Q: What does GGA-PBE give for trigonal ZnSiN2(11-20) surface [P3m1, trigonal] (film thickness 9.2 Å)?
A: The VBM depth below vacuum is 5.14 eV.

Task: estimate the GGA-PBE result for zinc blende CdTe(110) surface [F-43m, cubic] (film thickness 9.4 Å).
Answer: VBM depth below vacuum 5.32 eV
When the (110) surface of CdTe (F-43m) is measured, the ionisation energy is 5.78 eV ((110) face).

Q: What does SCAN give for orthorhombic BAl2P2As(100) surface [Imm2, orthorhombic] (film thickness 7.3 Å)?
A: The VBM depth below vacuum is 5.81 eV.

Task: estimate the PBE+D3(BJ) result for the (001) surface of LiSbS2 [C2/c] (5.5 Å film).
Answer: VBM depth below vacuum 4.63 eV